PbBi2SnO6 (space group R3), on the lattice of FeBi2PbO6 | evGW0@r2SCAN | calculated E_g: 2.30 eV
SnTa2ZrSe8 (space group P2/m) | rev-vdW-DF2 | V/N: 24.3 Å³/atom
ordered Hf0.5Zr0.5I2Cl (space group C2), +1% biaxial strain in the (001) plane | rev-vdW-DF2 (remark: doubtful) | density of states N(E) averaged over approximately E_F ± 0.2 eV: 0.515 states/eV per atom
InHgBr4 (space group P-1) | rev-vdW-DF2 | calculated E_g^dir: 2.169 eV
Ti4VIn3 (space group I4/mmm), +1% uniaxial strain along [100] | HSE06 hybrid DFT | density of states N(E) averaged over approximately E_F ± 0.2 eV: 0.336 states/eV per atom | ΔE vs. the undeformed cell: 0.534 meV per atom | uniaxial stress (+ tensile, − compressive): 0.980 GPa
KCO2H (space group Cmcm), +2% biaxial strain in the (100) plane | DFT (PBEsol) | calculated E_g^dir: 4.129 eV
Ca2TeSe2 (space group I4/mmm) | HSE06 hybrid DFT | theoretical density: 4.366 g/cm3 | average nearest-neighbor distance: 2.877 Å | lattice constant a: 4.118 Å | c: 16.41 Å | Ca-site bond length averaged over the 5 nearest neighbours: 3.001 Å
ReU3O12 (space group Im-3m), +1.5% biaxial strain in the (110) plane | PET-OMat-S (machine-learned potential) | ΔE vs. the undeformed cell: 4.580 meV per atom | direction-averaged in-plane stress σ_ip (positive for tension): 2.784 GPa
CoTaSi (space group Pnma) | r2SCAN meta-GGA | ΔE_f: -0.68 eV/atom
C4H6N6O3 (space group C2/c), +1.2% biaxial strain in the (001) plane | HSE06+D3 | V/N: 9.7 Å³/atom [expt.: unstrained C4H6N6O3 (C2/c): volume 9.76 Å³/atom (100 K, diffraction)]
Co2Fe4Ti7 (space group C2/m) | DFT (PBEsol) | V/N: 13.1 Å³/atom
BiHfSc (space group I4/mmm) | PET-OMAD-S (machine-learned potential) (remark: without LO-TO splitting) | highest-frequency Γ mode without LO–TO splitting: 208 cm^-1
Co3P2O8 (space group Cmce) | PET-OMat-S (machine-learned potential) | V/N: 10.3 Å³/atom [expt.: Co3P2O8 (P21/c): volume 12.29 Å³/atom (diffraction)]
Ruddlesden–Popper Ta2SrK2O7, -1% uniaxial strain along [110] | HSE06 hybrid DFT | CBM effective mass: 0.44 mₑ
CuCoRhIr (space group P3m1), spins parallel | r2SCAN meta-GGA | density of states N(E) averaged over approximately E_F ± 0.4 eV: 0.755 states/eV per atom | spin polarization near the Fermi level: -11.27 % | largest single-site spin moment (m_max): 2.109 μB
PbRhHfLi (space group F-43m) | HSE06 hybrid DFT | bulk modulus B_0: 133 GPa
WLi2S4 (space group I-42m) | vdW-DF2 | V/N: 26.2 Å³/atom
WMnPbO6 (space group P312) | r2SCAN meta-GGA | Hill-averaged shear modulus G_H: 48.94 GPa | Hill Young's modulus E_H: 128.0 GPa | elastic tensor component C11: 241.2 GPa | elastic tensor component C12: 112.3 GPa | elastic tensor component C13: 66.92 GPa | elastic tensor component C33: 114.6 GPa
Al7Cd (space group Fm-3m) | r2SCAN meta-GGA | ΔE_f: 0.10 eV/atom
cubic perovskite BZO, -1% biaxial strain in the (110) plane | HSE06 hybrid DFT | CBM effective mass: 0.49 mₑ
Hf5Hg4Al (space group P4/mmm) | DFT-LDA | ΔE_f: -0.26 eV/atom
ordered NbW0.5Mo0.5Co4 (space group P3m1) | HSE12 (remark: doubtful: a missing or small moment may come from starting with too little spin, or none) | density of states N(E) averaged over approximately E_F ± 0.4 eV: 0.629 states/eV per atom
CoIr2Ge4 (space group C2/m) | MACE-MPA-0 (machine-learned potential) | V/N: 15.7 Å³/atom
tetragonal tungstic oxide (space group P4/ncc), +0.75% uniaxial strain along [001] | DFT (PBEsol) (remark: doubtful) | reflectance R at λ = 589 nm: 28.81 % | 589 nm extinction coefficient: 0.791